Calculated properties

According to r²SCAN+U, ZnNiO2 (space group P4/mmm) has an atomic volume of 9.4 Å^3/atom.

At the r2SCAN meta-GGA level, Li2MgGa (space group F-43m) shows an atomic volume of 17.1 Å^3/atom.

In the lab, Ba1 Cu2 Ge2 O7 (Pnma) shows a volume of 13.83 Å³/atom (diffraction). According to r²SCAN+U, Ba1 Cu2 Ge2 O7 (space group Pnma) has an atomic volume of 13.9 Å^3/atom.

At the GGA-PBEsol level, O4 Zr3 (space group Amm2) shows an atomic volume of 11.6 Å^3/atom.

Experimentally, Ca2SiO4 (P21/c) has a volume of 12.38 Å³/atom (diffraction). According to r2SCAN meta-GGA, beta-calcium orthosilicate (space group P2<sub>1</sub>/c) has an atomic volume of 12.3 Å^3/atom.

At the r2SCAN meta-GGA level, LiSr6Mg23 (space group Fm-3m) shows an atomic volume of 28.2 Å^3/atom.

At the r2SCAN meta-GGA level, Pt2Ga2O7 (space group P2/m) shows an atomic volume of 11.1 Å^3/atom.

According to r2SCAN meta-GGA, Ba3 C6 F5 (space group P3m1) has an atomic volume of 14.7 Å^3/atom.

According to HSE06+D3, ZnAs2Cl2 (space group R-3m) has an atomic volume of 22.4 Å^3/atom.

At the r²SCAN+rVV10 level, Ge2 O6 Pb1 (space group P-31m) shows an atomic volume of 10.7 Å^3/atom.

According to r²SCAN+rVV10, TlLuTe2 (space group R-3m) has an atomic volume of 33.2 Å^3/atom.

At the vdW-DF3-opt2 level, Al2 Ba3 Pd3 (space group P-62m) shows an atomic volume of 29.1 Å^3/atom.

According to r²SCAN+U, Ag3 Cu12 Na1 O8 (space group R-3m) has an atomic volume of 14.2 Å^3/atom.

According to r2SCAN meta-GGA, Mo1 Re1 (space group P4<sub>2</sub>/mmc) has an atomic volume of 15.3 Å^3/atom.

At the r2SCAN meta-GGA level, Bi1 Mg1 S4 Si1 (space group P4/nnc) shows an atomic volume of 25.9 Å^3/atom.

At the BEEF-vdW level, B2 Ba1 Os4 Re2 (space group I4/mmm) shows an atomic volume of 16.8 Å^3/atom.

According to r2SCAN meta-GGA, Ca1 Na3 Si8 (space group P-4m2) has an atomic volume of 19.8 Å^3/atom.

According to rev-vdW-DF2, As1 In1 Te1 (space group Pnma) has an atomic volume of 30.2 Å^3/atom.

At the r²SCAN+rVV10 level, Ba3 Bi3 K1 O12 Sn1 (space group R-3m) shows an atomic volume of 15.4 Å^3/atom.

In the lab, Al2SiO5 (P-1) shows a volume of 9.14 Å³/atom (diffraction). At the r2SCAN meta-GGA level, kyanite (Al<sub>2</sub>SiO<sub>5</sub>) shows an atomic volume of 9.2 Å^3/atom.

Experiment gives Ta2VO6 (P42/mnm) a volume of 11.05 Å³/atom (diffraction). According to r²SCAN+U, trirutile Ta<sub>2</sub>VO<sub>6</sub> has an atomic volume of 11.6 Å^3/atom.

According to r2SCAN meta-GGA, PdPo7O16 (space group C2) has an atomic volume of 14.0 Å^3/atom.

At the r²SCAN+rVV10 level, PtSnS3 (space group R-3) shows an atomic volume of 22.2 Å^3/atom.

According to r2SCAN meta-GGA, LiSr4CeCd4As7 (space group R3m) (no spin) has an atomic volume of 26.2 Å^3/atom.